Compound  Space group  Case  experiment  Method  Remark  Highest optical phonon frequency at Γ [cm⁻¹]
orthorhombic TaW7  Immm, #71  -  -  PET-MAD-S 1.6 (machine-learned potential)  without LO-TO splitting  198
tetragonal KAlSe2  I-42d, #122  -  -  PBEsol  without LO-TO splitting  376
monoclinic Fe4PtCo3  C2/m, #12  -  -  SevenNet-0 (machine-learned potential)  without LO-TO splitting  230
Sc6Cu2ZnAg3  I4mm  -  -  r2SCAN  without LO-TO splitting  233
orthorhombic SiSe2  -  (001) in-plane biaxial strain of +3%  unstrained SiSe2 (bulk chain structure of edge-sharing tetrahedra, Ibam): highest zone-centre phonon = 515 cm⁻¹ (Raman)  MACE-MPA-0+D3(BJ) (machine-learned potential)  without LO-TO splitting  455
C8H6Se2  P21/c  at 1.5 GPa  -  rVV10  without LO-TO splitting  3167
InGa3Al2N6  C222  -  -  PET-OMAD-S (machine-learned potential)  without LO-TO splitting  702
Ba2UZnO6  Fm-3m  +4.5% biaxial strain in the (001) plane, other dimensions held  unstrained Ba2UZnO6 (Fm-3m): highest zone-centre phonon = 762 cm⁻¹ (powder, Raman)  r2SCAN  without LO-TO splitting  689
rhombohedral Hf2Mn3Fe  R-3m, #166  -  -  SevenNet-l3i5 (machine-learned potential)  without LO-TO splitting  268
LiIn3P2Te2  P-4m2  -  -  N12  without LO-TO splitting  355
orthorhombic V2WSi6  C222, #21  -  -  MACE-MPA-0 (machine-learned potential)  without LO-TO splitting  423
cubic V6SnSb  Pm-3, #200  -  -  PBEsol  without LO-TO splitting  273
CuHgTlTe3  Cm  -  -  MACE-MPA-0 (machine-learned potential)  without LO-TO splitting  154
tetragonal Ag7Ni2  I4/mmm, #139  -  -  EAM (force field)  without LO-TO splitting  205